First-principles data

crystal  symmetry  case  functional  remark  computed band gap [eV]  measured
Bi5AsSb2Se4Te8  Pm  -  LAK  -  0.58  -
(110)-oriented In2AlP3 surface  Cmc2_1  d_slab = 11.9 Å  HSE06  -  2.37  -
SiS  Cmc2_1  isolated sheet, number of layers: 2  LDA  doubtful: the gap is so narrow that the bands may be crossed or inverted  0.03  -
(11-20)-oriented TaWCN surface  P-6m2  d_slab = 7.3 Å  HISS  -  0.00  -
(100)-oriented CaAl2Se4 surface  I422  d_slab = 7.4 Å  HISS  -  4.27  -
K2TaNbO6  Imm2  -  HSE06  -  3.52  KTa0.5Nb0.5O3 (alloy): band gap 3.6 eV
(11-20)-oriented AlB2-type GdB2 surface  -  d_slab = 8.2 Å  HSE06  -  0.00  -
TiTaSi  P4/nmm  -  PBEsol  -  0.00  -
Zr2Ni4InGa  P-3m1  (11-20) surface, 10.4 Å film  SOGGA  -  0.00  -
Zr3S2Se4  C2/m  isolated sheet, number of layers: 2  vdW-DF  -  0.64  -
(110)-oriented ZrAu surface  P4/nmm  d_slab = 12.4 Å  r²SCAN  -  0.00  -
Mg2CdS3  Fdd2  -  HLE17  -  3.56  -
CdI2  P-3m1  isolated sheet, number of layers: 3  HSE06+D3  -  3.34  bulk CdI2 (hexagonal): band gap 3.47 eV
Zn2SnAs3  Cc  (010) surface, 6.1 Å film  HSE06  -  0.00  -
YLu7C3N  Cm  -  HSE12s  -  0.00  -
(001)-oriented TlPO3 surface  P2_1/c  d_slab = 18.1 Å  HSE06  -  5.18  -
(010)-oriented YTaN2O surface  Pmc2_1  d_slab = 10.9 Å  HSE06  -  3.00  bulk YTaN2O (alloy, Pnma): band gap 2.1 eV (diffuse reflectance)
(110)-oriented ZrTaIr2 surface  P4/mmm  d_slab = 8.4 Å  HSE12s  -  0.00  -
LaRuFeP2  I-4m2  (100) surface, 5.9 Å film  HISS  -  0.00  -
(110)-oriented Ti2CoZn surface  P4/mmm  d_slab = 8.5 Å  r²SCAN+rVV10  -  0.00  -
(001)-oriented monoclinic FeAsO4 surface  -  d_slab = 11.0 Å  HISS  not the ground state  1.56  -
Hf2ZrFe6Al3  Immm  -  PBEsol+DMFT  -  0.00  -
NbVB  I4/mmm  (100) surface, 6.6 Å film  HSE06  -  0.00  -
(11-20)-oriented Ba2AuP surface  R3m  d_slab = 9.1 Å  HSE06  -  0.99  -
Hf2Zr2MoWIr2  P-4m2  -  HSE06  -  0.00  -
(100)-oriented Hg4ZnSe4Te surface  Imm2  d_slab = 8.6 Å  PBEsol  -  0.61  -
(11-20)-oriented MgHf2C surface  R3m  d_slab = 9.8 Å  r²SCAN  -  0.00  -
PdNi4  -  (110)-oriented slab, around 8 Å thick, {210} surface in the parent cubic setting, substitutional Pt on the outermost Ni sites  HSE06  -  0.00  -
AuAsTe  -  (010)-oriented slab, ≈8-Å-thick layer with the outermost As substituted by Sb, indices in the ordered crystal's lattice basis  HSE06  -  0.00  -
BaSr4Ca8  C2/m  (001) surface, 16.4 Å film  r²SCAN  -  0.00  -
CrNi5Zn4  P4/mmm  (110) surface, 3.6 Å film  HSEsol  -  0.00  -
Ir2Pt  P-3m1  -  PBEsol  -  0.00  -